Simulation summary

When an ultrathin sheet of tin(IV) sulfide is calculated with DFT (LDA), the IP is 6.92 eV. We ran vdW-DF on a sheet of WSSe (two layers, turned 180°, Se over S) (remark: doubtful) and found that its CBM depth below vacuum is 5.22 eV. We ran DFT (LDA) on a sheet of NbS2 (two layers, turned 180°, S over Nb) and found that its density of states N(E) averaged over approximately E_F ± 0.2 eV is 0.828 states/eV per atom and its interlayer binding energy E_b of the two sheets is 0.252 J/m2. We ran DFT-PBE on YTaSiGe (Pc) (superlattice with 2/2 periodicity) and found that its formation energy is -0.45 eV atom⁻¹. When Cd2BiCl (P-6m2) is calculated with DFT (r2SCAN) (remark: doubtful), the density of states N(E) averaged over approximately E_F ± 0.4 eV is 0.214 states/eV per atom. We ran DFT-PBEsol on HfSnGeSiO8 (I-4) (superlattice with 1/1 periodicity) and found that its theoretical density is 7.264 g/cm3, its mean NN distance is 1.786 Å, its lattice parameter along the a axis is 4.760 Å, its c is 10.61 Å, its average distance d_avg from Sn to the 4 nearest atoms is 2.073 Å and its average distance d_avg from Hf to the 4 nearest atoms is 2.117 Å. When YScAl2N4 (Cm) is calculated with DFT-PBE, the m_h* (harmonic average over directions) is 0.519 mₑ. We ran DFT (LDA) on a sheet of Bi2Se2Te (two layers, turned 180°, Se over Se) and found that its IP is 5.87 eV. When PdRuFe4 (Cmmm) (superlattice with 1/1 periodicity) is calculated with PW91, the density of states N(E) averaged over approximately E_F ± 0.4 eV is 0.981 states/eV per atom, the spin polarization near the Fermi level is -13.31 % and the largest on-site spin moment is 2.739 Bohr magnetons. We ran PET-OMAD-S (machine-learned potential) on ordered InAs0.5P0.5 (P-4m2) and found that its mean atomic volume is 26.8 A^3/atom. Experimentally, FeCoPdNi (alloy, Fm-3m) has a saturation moment per atom of 1.453 μB (50 K, isothermal magnetization). We ran LDA (VWN) on FeCoPdNi (Pmmm) and found that its net magnetization is 1.37 μ_B/atom. We ran PW91 on Mg2AuAgCd2 (P-6m2) and found that its density of states N(E) averaged over approximately E_F ± 0.4 eV is 0.277 states/eV per atom. When FeSeS (P2/m) (superlattice with 1/1 periodicity) is calculated with DFT-PBEsol, the bulk modulus B_0 is 149 GPa. When an ultrathin sheet of ScSbSe2Te (180°-twisted bilayer, Te-on-Se stacking) is calculated with PBE+D3(BJ) (remark: doubtful), the CBM depth below vacuum is 3.90 eV. We ran DFT-PBEsol on Mg3Zn3S2Se4 (P-4m2) (superlattice with 1/1 periodicity) and found that its m_h* (harmonic average over directions) is 0.438 mₑ. Experimentally, Zr2CS (P63/mmc) has a volume of 15.12 Å³/atom (diffraction). We ran MACE-MPA-0 (machine-learned potential) on zirconium sulfocarbide MAX phase and found that its mean atomic volume is 15.5 A^3/atom.